{"compound": "orthorhombic perovskite ScAlO3", "method": "B3LYP", "bulk modulus K [GPa]": 217, "expt.": "bulk modulus 218 GPa (isothermal equation of state from diffraction to 5.2 GPa)"}
{"compound": "ThOSe", "space_group": "P4/nmm", "method": "LDA", "unit cell dimension a [Å]": 3.975, "c-axis length [Å]": 6.929, "expt.": "a = 4.038, c = 7.019 Å (PbFCl type, X-ray diffraction)"}